Calculated properties

## cubic BaF2 [Fm-3m]
PBE+D3 results
bulk modulus K: 57 GPa
experiment: bulk modulus 57 GPa

## rock-salt CaO [Fm-3m]
GGA-PBE results
bulk modulus K: 105 GPa
experiment: bulk modulus 112.5 GPa (rock salt, 298 K, adiabatic, from single-crystal elastic constants, ultrasonic pulse)

## α-WB [I4_1/amd, no. 141]
r2SCAN+rVV10 results
bulk modulus K: 367 GPa
experiment: bulk modulus 381 GPa (powder, radial X-ray diffraction in a diamond anvil cell to 36 GPa)

## Al [Fm-3m, no. 225]
r2SCANh results
bulk modulus K: 95 GPa
experiment: bulk modulus 70 GPa